Computed values

| formula | symmetry | system | method | remark | result | lab value |
|---|---|---|---|---|---|---|
| trigonal ordered Ga0.5Al0.5N | P3m1 | - | PBEsol | without LO-TO splitting | maximum zone-center phonon frequency (no LO-TO splitting) 700 cm^-1 | - |
| Cd4S3Te | R3m | - | HSE06 | - | volume per atom 27.7 A^3/atom | - |
| LuHAt2 | P63/mmc | - | HSE06+D3(BJ) | - | computed electronic band gap 3.16 eV | - |
| zinc blende ZnTe | - | under uniaxial strain of +1.5% in the [111] direction | r2SCAN | - | elastic strain energy 1.644 meV/atom; uniaxial stress (tension positive) 1.228 GPa | - |
| tetragonal AgInSe2 | - | - | HSE06 | - | lattice constant a 6.169 Å; unit cell dimension c 11.89 Å; mass per unit volume 5.587 g/cm^3; nearest-neighbor distance averaged over all atoms 2.622 Å; shortest bond length from Ag to its first coordination sphere 2.675 Å; first-shell Ag bond distance (max.) 2.675 Å | a = 6.091, c = 11.712 Å (chalcopyrite), density 5.81 g/cm³ (chalcopyrite, X-ray) |
| trigonal TiMo3S5Te3 | P3m1 | - | r2SCAN+D3(BJ) | - | formation energy -0.82 eV atom⁻¹ | - |
| chalcopyrite CuInSe2 | I-42d | - | r2SCAN | - | volume per atom 24.6 A^3/atom | volume 24.30 Å³/atom (293 K, diffraction) |
| cubic ScZnCoGa | F-43m | - | PBEsol | - | bulk modulus 127 GPa | - |
| Nb2Ru | P-3m1 | at 6 GPa | HSE06 | - | volume per atom 15.7 A^3/atom | - |
| La2Ag2O5 | C2/m | -3% biaxial strain in the (100) plane | SevenNet-l3i5 (machine-learned potential) | without LO-TO splitting | maximum zone-center phonon frequency (no LO-TO splitting) 583 cm^-1 | - |
| beta-HfMo2O8 | C2/c | (001)-plane biaxial strain: +2% | r2SCAN | - | lattice constant a 11.68 Å; unit cell dimension c 7.455 Å; mass per unit volume 5.683 g/cm^3; nearest-neighbor distance averaged over all atoms 1.829 Å; shortest bond length from Hf to its first coordination sphere 2.138 Å; first-shell Hf bond distance (max.) 2.354 Å | HfMo2O8 (C2/c): a = 11.414, b = 7.91, c = 7.439 Å (powder X-ray diffraction, on the paper's own axes) |
| triclinic MgPbSeS | P1 | - | PET-MAD-S 1.6 (machine-learned potential) | without LO-TO splitting | maximum zone-center phonon frequency (no LO-TO splitting) 363 cm^-1 | - |
| Ta2W3Ti4 | P-3m1 | - | r2SCAN | doubtful | electronic density of states near the Fermi level (within about 0.2 eV) 1.543 states/eV per atom | - |
| monoclinic NaRuO3 | P2_1/m | - | optPBE-vdW | - | volume per atom 12.2 A^3/atom | - |
| BeGeAs2 | I-42d | - | r2SCAN | - | mass per unit volume 4.848 g/cm^3; nearest-neighbor distance averaged over all atoms 2.303 Å; lattice constant a 5.404 Å; unit cell dimension c 10.86 Å; ⟨d⟩ from the As site to its 4 NNs 2.347 Å | - |
| tetragonal YRh4P3 | P4/mmm | - | PET-MAD-S 1.6 (machine-learned potential) | - | G_H 87.00 GPa; polycrystalline Young's modulus (Hill) 222.9 GPa; elastic modulus C11 278.6 GPa; elastic modulus C12 134.7 GPa; elastic modulus C13 105.8 GPa; elastic modulus C33 280.3 GPa | - |
| B2 YAu | Pm-3m | - | LDA | - | volume per atom 21.7 A^3/atom | volume 22.54 Å³/atom (diffraction) |
| monoclinic CuGaSeS | Cc | - | PET-OMat-S (machine-learned potential) | - | volume per atom 20.8 A^3/atom | - |
| monoclinic InB3As2SbP | Pm | - | r2SCAN | - | lowest ω_opt(Γ) (< 0 if imaginary) 67.35 cm^-1 | - |
| cubic Rb2AuBr | Fm-3m | - | PET-MAD-S 1.6 (machine-learned potential) | - | volume per atom 35.7 A^3/atom | - |
| Cd2ZnS2Te | I-4m2 | - | HSE06 | - | computed electronic band gap 1.45 eV | - |
| FeB-type TiSi | Pnma | - | r2SCAN+D3(BJ)-ATM | - | electronic density of states near the Fermi level (within about 0.2 eV) 0.270 states/eV per atom | - |
| tetragonal RhSn2 | I4/mcm | (001) in-plane biaxial strain of +2%, no out-of-plane cell relaxation | MACE-MPA-0 (machine-learned potential) | - | lowest ω_opt(Γ) (< 0 if imaginary) 76.13 cm^-1 | - |
| monoclinic Al4GaNPAs3 | Cm | - | PET-OMat-S (machine-learned potential) | - | bulk modulus 77 GPa | - |